Simulation summary

## Mo3WSeTe7 in P3m1, No. 156, +0.75% equibiaxial strain in (0001)
r²SCAN+rVV10 results
hole effective mass (harmonic mean over directions): 1.193 m0
energy difference ΔE with respect to the unstrained lattice: 1.424 meV per atom
⟨σ_∥⟩ (tension positive): 1.205 GPa

## ordered Ge0.5Si0.5S2 in I-4, No. 82, +3.6% [110] uniaxial strain
PBE results
volume: 24.8 Å3/atom

## ordered Hf0.5Ti0.5S2 in P-3m1, No. 164, -2% equibiaxial strain in (0001)
optB88-vdW results
volume: 20.3 Å3/atom

## Hf2CO in R-3m, No. 166
PBEsol results
density of states within about 0.2 eV of the Fermi energy: 0.265 states/eV per atom
Fermi velocity averaged over the Fermi surface: 7.230 10⁵ m/s

## Sn5SSe5Te4 in P3m1, No. 156
r²SCAN+rVV10 results
remark: doubtful: the average over energy may be far from the value at the Fermi level itself, and can even change the other way
density of states within about 0.4 eV of the Fermi energy: 0.300 states/eV per atom

## Li2CuTlAs2 in R3m, at 10 GPa
LAK results
calculated VBM–CBM gap: 0.00 eV

## HfTi2VO8 in Pmmm, +1.8% shear strain between [010] and [001]
PBE results
average nearest-neighbor distance ⟨d_NN⟩: 1.971 angstrom
minimum first-shell distance around Ti: 1.943 angstrom
longest Ti–neighbour distance in the first coordination sphere: 2.052 angstrom

## ZnCdMgO3 in P3m1, No. 156
SevenNet-0 (machine-learned potential) results
lowest zone-center optical phonon frequency (negative if imaginary): 96.24 1/cm

## MnPtNa3O4 in Cmcm, No. 63
r²SCAN results
calculated band gap on the k-point mesh, which may exceed the true gap (0 if below 0.1 eV): 1.55 eV

## Pd2LuSi2 in I4/mmm, No. 139
r²SCAN results
volume: 16.6 Å3/atom

## Nb6CN2 in P312
PBE results
density of states within about 0.2 eV of the Fermi energy: 0.338 states/eV per atom

## TiZrSr2O6 in Fm-3m, No. 225, +2% equibiaxial strain in (111)
r²SCAN results
calculated VBM–CBM gap: 2.70 eV

## Cd2Zn3S4Se in R3m
HSE06 results
calculated VBM–CBM gap: 2.35 eV

## ordered Ga0.5Al0.5As in P3m1, No. 156
WC results
calculated smallest valence-to-conduction band gap at the same k-point: 0.723 eV

## Hf2ZrTiO8 in Cmmm
WC results
remark: doubtful: it includes the strain energy of another functional's geometry
E_form: -3.38 eV/atom

## Ti3B2Si in P63/mmc, No. 194, +1.6% equibiaxial strain in (0001)
PBE results
out-of-plane strain ε_⊥ for the (0001) orientation: -1.468 %

## InPtRuSb in Cm, No. 8, (001)-plane biaxial strain: +2.4%, cell clamped out of plane
r²SCAN results
average nearest-neighbor distance ⟨d_NN⟩: 2.707 angstrom
minimum first-shell distance around In: 2.715 angstrom
longest In–neighbour distance in the first coordination sphere: 2.811 angstrom

## CdHgI4 in P-4m2, -2.25% biaxial strain in the (001) plane
PBE+D3 results
volume: 41.2 Å3/atom

## titanium(IV) carbide (TiC) in P63/mmc, No. 194
revTPSS results
volume: 12.1 Å3/atom
lab value: TiC (Fm-3m): volume 10.13 Å³/atom (diffraction)

## Au2CuClBr2 in P3m1
PBE+D3(BJ) results
D_calc: 8.746 g/cc
average nearest-neighbor distance ⟨d_NN⟩: 2.685 angstrom
a: 3.719 angstrom
lattice parameter c: 10.34 angstrom
mean first-shell distance ⟨R⟩ for the Au site: 2.844 angstrom

## ordered Mg0.25Zn0.75O in Amm2, No. 38, (010)-plane biaxial strain: -3.6%, cell clamped out of plane
rigid-ion Morse (force field) results
energy difference ΔE with respect to the unstrained lattice: 35.75 meV per atom
⟨σ_∥⟩ (tension positive): -14.19 GPa

## Mn2SeTe in P-6m2
PBE results
Fermi velocity averaged over the Fermi surface: 3.309 10⁵ m/s
highest spin moment of any atom: 3.810 Bohr magnetons

## MnMo3P4 in P-6m2, at 5 GPa
MACE-MPA-0 (machine-learned potential) results
volume: 13.4 Å3/atom

## NiPd2Pt5Si8 in Pm, No. 6
PET-OMat-S (machine-learned potential) results
volume: 14.9 Å3/atom

## Al3GaSc2N6 in Cm, No. 8
MACE-MPA-0 (machine-learned potential) results
remark: without LO-TO splitting
highest optical phonon frequency at Γ: 722 1/cm

## Nowotny–Juza lithium zinc nitride, +0.8% equibiaxial strain in (110)
CHGNet 0.3.0 (machine-learned potential) results
remark: without LO-TO splitting
highest optical phonon frequency at Γ: 390 1/cm

## HfWTi2O8 in Pm, +1% biaxial strain in the (001) plane
PBEsol results
volume: 11.2 Å3/atom

## InYN2 in R-3m, No. 166, at a pressure of 1.5 GPa
PBEsol results
calculated VBM–CBM gap: 1.71 eV

## Ta3CN2 in C2/m, -0.5% uniaxial strain along [100]
PET-OMAD-S (machine-learned potential) results
energy difference ΔE with respect to the unstrained lattice: 0.346 meV per atom
uniaxial stress σ (positive in tension): -2.100 GPa

## Ge2SbAsTe5 in P3m1, -0.75% biaxial strain in the (0001) plane
rev-vdW-DF2 results
a: 4.181 angstrom
lattice parameter c: 17.03 angstrom
D_calc: 6.314 g/cc
average nearest-neighbor distance ⟨d_NN⟩: 2.949 angstrom
minimum first-shell distance around As: 2.860 angstrom
longest As–neighbour distance in the first coordination sphere: 3.039 angstrom

## 1T-niobium(IV) selenide, -1% equibiaxial strain in (0001)
GFN1-xTB (tight binding) results
volume: 17.1 Å3/atom
lab value: unstrained NbSe2 (P-6m2): volume 21.56 Å³/atom (diffraction)

## titanium (Ti) in Fm-3m, No. 225
EAM (force field) results
arithmetic mean of the Voigt and Reuss shear moduli: 34.01 GPa
isotropic Young's modulus in the Voigt–Reuss–Hill (VRH) scheme: 91.50 GPa
elastic tensor component C11: 119.8 GPa
elastic tensor component C12: 87.78 GPa
elastic tensor component C44: 55.96 GPa
lab value: Ti (P63/mmc): shear modulus 44.8 GPa (polycrystal, annealed); Ti (α, hcp, P63/mmc): Young's modulus 116 GPa (annealed)